Calculated properties

Compound; Space group; System; Theory; Remark; Result; experiment
BaCuMnSe₃(110) surface; Cmcm; 3.8 Å film; r²SCAN+rVV10; -; calculated band gap 0.18 eV; -
Hg₃STe₂(010) surface; Cmc2₁; 11.5 Å film; HISS; -; electron affinity 4.44 eV; -
NbReS4; P-1; -; r²SCAN+D3(BJ); -; formation energy -0.98 eV/atom; -
AgGeRhS₄; Imma; -; optB86b-vdW; -; "calculated widest gap near the Fermi level 0.778 eV; calculated gap between filled and empty levels 0.778 eV"; -
InAlAsSb; P3m1; neutral Al-on-Sb antisite, 36-atom cell; CAM-B3LYP; -; largest spin moment on one atom 0.002 μB; -
Cd₅Se₄Te; I-4; -; r²SCAN+D3(BJ); -; hole mass (harmonic mean over directions) 0.230 m_e; -
Ag₄Zn; C2/m; Cu replacing Ag (Cu(Ag)) (next to 8 Ag and 4 Zn), 1 in 28; DFT-r2SCAN; -; "lattice constant a 4.835 Å; lattice constant b 14.66 Å; lattice constant c 2.905 Å; mean distance from the doped site to its 12 nearest neighbours 2.795 Å; change in volume per atom -0.969 %"; -
ScPd5Ag2; I4/mmm; -; DFT-PBEsol; doubtful; density of states within about 0.2 eV of the Fermi level 0.576 states/eV per atom; -
MoNi₄(101) surface; I4/m; 8.9 Å film; AM05; -; calculated band gap 0.00 eV; bulk MoNi4 (I4/m): band gap = 0 eV (metallic, no gap)
AgAu₄Ni; P4/mmm; -; DFT-PBEsol; -; volume 15.8 Å³/atom; -
Mo₆Nb₂W(001) surface; C2/m; 9.8 Å film; DFT-HSE06; doubtful: it includes the strain energy of another functional's geometry; surface energy 3.30 J/m2; -
AlGe2Sb; I-42d; -; DFT-r2SCAN; -; "elastic constant C33 96.81 GPa; elastic constant C44 47.54 GPa; Poisson's ratio (Hill average) 0.234; Vickers hardness (empirical estimate) 5.745 GPa; longitudinal speed of sound in a polycrystal 4.870 km/s; transverse speed of sound in a polycrystal 2.870 km/s"; -
Sb₂Se₄V; P-1; Ti replacing vanadium (Ti(V)) (site 1 of 2), 1 in 4; rVV10; -; "density of states within about 0.4 eV of the Fermi level 0.543 states/eV per atom; spin polarisation near the Fermi level 57.27 %; net spin moment of the cell 10.76 μB; largest spin moment on one atom 2.495 μB"; -
In3AsS2; Immm; (001) surface, 11.9 Å film; DFT-r2SCAN; -; density of states within about 0.2 eV of the Fermi level 0.308 states/eV per atom; -
ClHgTl(100) surface; P4/nmm; 6.5 Å film; r²SCAN+SOC; -; surface energy 0.22 J/m2; -
TiAlNb2C4; P-1; neutral Ti vacancy, 32-atom cell, from the pure elements; DFT-PBEsol; -; formation energy 7.85 eV; -
Al₃CuNb₂(10-10) surface; P6₃/mmc; 13.3 Å film; DFT (LDA); -; density of states within about 0.2 eV of the Fermi level 0.530 states/eV per atom; -
Ga₃In₃SeTe₅; Cm; two-dimensional crystal, 2 layers; rVV10; doubtful; electron affinity 4.26 eV; -
Al₂GaIn₃N₆; C2; -; DFT-r2SCAN; -; "calculated widest gap near the Fermi level 1.441 eV; calculated gap between filled and empty levels 1.441 eV"; -
C40 vanadium disilicide(11-20) surface; P6₄22; 5.3 Å film; DFT-PBEsol; -; density of states within about 0.2 eV of the Fermi level 0.824 states/eV per atom; -
FeGe₃Mn₅; P6₃/mcm; -; HISS; -; "density of states within about 0.4 eV of the Fermi level 0.370 states/eV per atom; spin polarisation near the Fermi level -29.36 %; largest spin moment on one atom 3.988 μB"; -
MgHfTi2O7; C2; neutral Ti vacancy, 33-atom cell; r²SCAN+rVV10; -; calculated gap between filled and empty levels 1.114 eV; -
Pb₂S₂SeSn; P-3m1; -; r²SCAN+rVV10; doubtful: the gap is so narrow that the bands may be inverted; hole mass (harmonic mean over directions) 0.087 m_e; -
La₃ScSe₈Y₃; R-3m; neutral Sc-on-La antisite (Sc(La)), 30-atom cell, from the pure elements; DFT-PBEsol; -; formation energy 1.03 eV; -